DFT results

GW (G0W0@r2SCAN) predicts that Sr2SiS4 [Ama2] (start: r²SCAN) has a calculated bandgap of 5.21 eV. Measurements on Sr2SiS4 (P21/m) find an optical gap of 4.35 eV (roughly, the onset of absorption, at an unstated temperature, by diffuse reflectance, on a powder).